First-principles data

optB88-vdW predicts that γ-germanium(IV) nitride has an E_form of -0.04 eV/atom. Experiment gives Ge3N4 (phase not stated) a formation enthalpy of -61.9 kJ/mol (298 K).

optB86b-vdW gives L12 YPt3 (Pm-3m) an E_form of -1.03 eV/atom. Measurements on YPt3 (Pm-3m) find a formation enthalpy of -347.6 kJ/mol (direct synthesis calorimetry).

rev-vdW-DF2 gives AlTi2C MAX phase an E_form of -0.75 eV/atom.

LAK predicts that cubic Laves phase Rh2Ho has an E_form of -0.75 eV/atom.

r2SCAN+D3 gives Au2Ti (I4/mmm) an E_form of -0.49 eV/atom.

r2SCANh predicts that RbClO3 (R3m) has an E_form of -0.79 eV/atom. When it is measured, the formation enthalpy is -93.8 kcal/mol (298 K).

r2SCAN+D4 gives Ir2EuSi2 (I4/mmm) an E_form of -1.06 eV/atom.

rev-vdW-DF2 gives CoSc2 (I4/mcm) an E_form of -0.28 eV/atom. When CoSc2 (I4/mcm) is measured, the formation enthalpy is -80.09 kJ/mol (powder, direct synthesis calorimetry).

PET-MAD (a learned potential that was trained on r2SCAN), at its own relaxed structure and not DFT's predicts that hexagonal tantalum diboride has an E_form of -0.70 eV/atom. In the lab, TaB2 (P6/mmm) shows a formation enthalpy of -209.3 kJ/mol, or -0.7231 eV/atom (hexagonal).

MS2 gives Zr3Al (Pm-3m) an E_form of -0.31 eV/atom.

BLYP gives Ba2CuTeO6 (C2/m) (remark: it relaxed far from the starting structure) an E_form of -1.78 eV/atom.

DFT-PBEsol gives rock-salt SrO (Fm-3m) an E_form of -2.81 eV/atom. In experiments on it, the formation enthalpy is -592 kJ/mol, or -3.068 eV/atom (298 K, Kubaschewski thermochemical tables).

DFT-r2SCAN predicts that thallium tetrathiophosphate (Tl3PS4) (Pnma) has an E_form of -0.53 eV/atom.

r2SCANh predicts that Cs2Cd3Te4 (Ibam) has an E_form of -0.93 eV/atom.

rVV10 predicts that calcite-type zinc carbonate has an E_form of -1.53 eV/atom. In experiments on it, the formation enthalpy is -816 kJ/mol, or -1.69 eV/atom (trigonal).

revTPSS predicts that tetragonal perovskite PTO has an E_form of -2.35 eV/atom. As measured, it has a formation enthalpy of -1198.7 kJ/mol (macedonite, 298.15 K).